Computed values

NaCl-type strontium sulphide was studied in r2SCAN, where its average volume per atom equals 27.6 Å^3/atom. Experimentally, it has a volume of 27.14 Å³/atom (diffraction). Within LDA, a sheet of WMo2ReS8 (uniaxial Δa/a0 = +2%, with a the shortest lattice vector) is found to have a WF of 4.40 eV. ordered HgS0.5Te0.5 (Pmc2_1, No. 26) (fixed Pb2STe cell) was studied in HLE17, where its calculated lowest direct band-gap energy E_dir equals 0.352 eV. Within PET-OMat-S (machine-learned potential), hcp rubidium is found to have a Debye temperature from elastic wave velocities of 76.35 K. Experimentally, Rb (bcc, Im-3m) has a Debye temperature of 56 K. MgCd2Ni2O5 (Cm, No. 8) was studied in PBEsol+DMFT, where its calculated band gap Eg equals 1.06 eV. C18H14N2O2Te2 (P2_1/c, No. 14) was studied in rVV10, where its min. optical phonon freq. at Γ (imag. as negative) equals 22.51 cm-1. RbYIn2Cl6 (R3, No. 146) was studied in r2SCAN+rVV10 (remark: doubtful: it includes the strain energy of another functional's geometry), where its ΔEf equals -1.90 eV atom⁻¹. Within PET-OMat-S (machine-learned potential), FeNiCu2 (P4mm, No. 99) (remark: without LO-TO splitting) is found to have a highest Γ-point phonon frequency of 277 cm-1. Within HSE06, Ti3VO8 (Immm) (on the lattice of HfTi3O8) is found to have a calculated band gap Eg of 2.42 eV. Mg2CuAlS4 (I-42m, No. 121) was studied in MACE-MPA-0 (machine-learned potential), where its C44 equals 32.02 GPa, its Poisson's ratio (Hill) equals 0.333, its isotropic aggregate VP equals 5.959 km s⁻¹, its polycrystalline transverse sound velocity equals 2.979 km s⁻¹ and its Debye temperature from elastic wave velocities equals 361.1 K. NaAg2AlF6 (Fm-3m, No. 225) (at a pressure of 1.5 GPa) was studied in TASK, where its effective mass of electrons equals 0.56 m_e. CoSeS (Pmn21) (spins ferromagnetic) was studied in PBEsol, where its calculated band gap Eg equals 0.00 eV. MnPt6In (P4/mmm, No. 123) was studied in r2SCAN-L, where its magnetic moment per atom equals 0.55 μ_B/atom. Within r2SCAN+rVV10, Hf3VN (Pm-3m, No. 221) is found to have a ΔEf of -0.76 eV atom⁻¹. WCu5 (Amm2) (-4.5% biaxial strain in the (100) plane) was studied in r2SCAN, where its average volume per atom equals 11.7 Å^3/atom. ordered SnS0.2Te0.8 (R-3m, No. 166) ((10-10) biaxial strain, ε = +2%) was studied in SevenNet-0 (machine-learned potential), where its total energy per atom referenced to zero strain equals 3.788 meV/atom and its avg. in-plane stress (+ = tension) equals 1.035 GPa. Within r2SCAN, ordered Al0.5Ga0.5Te (P4/nmm, No. 129) (-1.5% biaxial strain parallel to (001), zero out-of-plane strain) is found to have a total energy per atom referenced to zero strain of 4.798 meV/atom and an avg. in-plane stress (+ = tension) of -2.254 GPa. NaBaHfNbO6 (F-43m, No. 216) was studied in HSE06@PBE, where its calculated band gap Eg equals 4.33 eV. HfSnO4 (P-4m2) (at 9 GPa) was studied in HSE06, where its calculated band gap Eg equals 3.51 eV. Within PBEsol, CdGe4Se5 (I4/mmm, No. 139) is found to have a min. optical phonon freq. at Γ (imag. as negative) of -69.64 cm-1. Fe3In4 (C2/m, No. 12) was studied in r2SCAN, where its calculated band gap Eg equals 0.00 eV. CaYCo2Si (Imm2) was studied in vdW-DF-cx, where its near-Fermi-level density of states (DOS, window half-width ≈ 0.2 eV) equals 0.723 states/eV per atom. SnSi3As4S4 (P1, No. 1) was studied in rev-vdW-DF2, where its cell parameter a equals 6.430 angstrom, its lattice parameter b equals 6.778 angstrom, its unit-cell edge length c equals 7.563 angstrom, its crystallographic density Dx equals 3.622 g/cm3 and its average nearest-neighbour interatomic distance equals 2.287 angstrom. Within PBEsol, Na2MnI6 (Fm-3m, No. 225) is found to have a ΔEf of -0.80 eV atom⁻¹. Within HSE06, BaMgZn2 (R3m) (+2% uniaxial strain along [0001], other dimensions held) is found to have a near-Fermi-level density of states (DOS, window half-width ≈ 0.2 eV) of 0.579 states/eV per atom, an average band velocity magnitude at EF of 4.961 10⁵ m/s, a total energy per atom referenced to zero strain of 1.423 meV/atom and a σ (uniaxial, tension positive) of 0.780 GPa. Within r2SCAN, Sr2PtI (P2_1/m, No. 11) (remark: doubtful: it includes the strain energy of another functional's geometry) is found to have a ΔEf of -1.29 eV atom⁻¹. C25H20BrNO3 (P1, No. 1) (at a pressure of 1.5 GPa) was studied in rVV10, where its cell parameter a equals 6.696 angstrom, its lattice parameter b equals 9.765 angstrom, its unit-cell edge length c equals 15.74 angstrom, its crystallographic density Dx equals 1.644 g/cm3, its average nearest-neighbour interatomic distance equals 1.167 angstrom and its shortest bond length from H to its first coordination sphere equals 1.082 angstrom. AgAuZnSiS4 (I-4) was studied in MN15, where its calculated band gap Eg equals 3.60 eV. Within r2SCAN, Li2CdGe (Fm-3m) is found to have a C44 of 46.51 GPa and a Poisson's ratio (Hill) of 0.311. TiTaCo5Pt (Pmm2, No. 25) was studied in HSE06, where its K0 equals 264 GPa. Within PBEsol, BaZnSi (P63/mmc) is found to have a C33 of 76.90 GPa, a C44 of 31.96 GPa, a Poisson's ratio (Hill) of 0.223, an isotropic aggregate VP of 4.349 km s⁻¹, a polycrystalline transverse sound velocity of 2.596 km s⁻¹ and a Debye temperature from elastic wave velocities of 289.2 K. MnAu5Sb (P4/mmm, No. 123) was studied in PBEsol, where its average volume per atom equals 18.8 Å^3/atom.